DFT results

When Ba5Co5O14 (space group P-3m1) is calculated with r²SCAN+U, the cell volume per atom is 13.8 Å³ per atom.

We ran r2SCAN meta-GGA on NaC6 (space group P63/mmc) and found that its cell volume per atom is 10.5 Å³ per atom.

We ran r²SCAN+rVV10 on KRh2GeP (space group Pnma) and found that its cell volume per atom is 20.5 Å³ per atom.

In experiments on LiIrB (Fddd), the volume is 12.21 Å³/atom (diffraction). When LiIrB (space group Fddd) (no spin) is calculated with r2SCAN meta-GGA, the cell volume per atom is 12.2 Å³ per atom.